{"formula": "Sc3C", "sg": "R-3m", "case": "(11-20) surface, 4.9 Å film", "xc": "DFT-r2SCAN", "surface formation energy [J m⁻²]": 1.60}
{"formula": "Ni", "sg": "Fm-3m", "case": "(110) surface, 6.1 Å film", "xc": "DFT-PBEsol", "workfunction [eV]": 4.66, "measured": "work function = 5.04 eV (fcc, single crystal, (110) face, photoemission)"}
{"formula": "wolframite-type InVO4", "sg": "P2/c, #13", "xc": "MACE-MPA-0 (machine-learned potential)", "volume [Å³ per atom]": 11.5, "measured": "InVO4 (Cmcm): volume = 13.53 Å³/atom (diffraction)"}
{"formula": "LiSnAs", "sg": "R-3m, #166", "xc": "DFT-r2SCAN", "theoretical energy band gap [eV]": 0.00}
{"formula": "BeAs2", "sg": "P21/c", "xc": "DFT-r2SCAN", "volume [Å³ per atom]": 19.3}
{"formula": "CaLa2ThN4", "sg": "I4/mmm", "case": "(100) surface, 10.2 Å film", "xc": "DFT-r2SCAN", "surface formation energy [J m⁻²]": 0.69}
{"formula": "K3Na3Nb8P5O35", "sg": "R32, #155", "case": "F(O) defect (site 6 of 7), 1/35 substitution", "xc": "DFT-HSE06", "remark": "doubtful: it includes the strain energy of another functional's geometry", "energy of substitution [eV]": 0.78}
{"formula": "chalcopyrite AgAlTe2", "case": "As(Al) defect, 1/8 substitution", "xc": "DFT-r2SCAN", "a-axis lattice constant [Å]": 6.420, "lattice parameter c [Å]": 12.10, "mean distance between the dopant and its 4 nearest neighbours [Å]": 2.795, "ΔV_atom/V_atom [%]": 1.258}
{"formula": "ZrS2", "sg": "P63mc, #186", "case": "Se(S) defect (site 1 of 2), 1/16 substitution", "xc": "DFT (LDA)", "remark": "doubtful: it includes the strain energy of another functional's geometry", "energy of substitution [eV]": 0.54}
{"formula": "B2PSb", "sg": "R3m, #160", "case": "Si(Sb) defect, 1/7 substitution", "xc": "DFT-HSE06", "theoretical max. energy gap near EF [eV]": 0.724, "theoretical E_LUMO − E_HOMO [eV]": 0.000}
{"formula": "(10-10) LaAu2In surface", "sg": "P63/mmc, #194", "case": "12.5 Å thin film", "xc": "DFT-r2SCAN", "average nearest-neighbor distance ⟨dNN⟩ [Å]": 2.923, "film thickness (nucleus to nucleus) [Å]": 10.95, "minimum atomic pair distance r_min [Å]": 2.833}
{"formula": "Co2Ni", "sg": "I41/amd, #141", "xc": "MEAM (force field)", "lowest optical-branch frequency at the BZ center (negative for an imaginary mode) [cm^-1]": 103.6}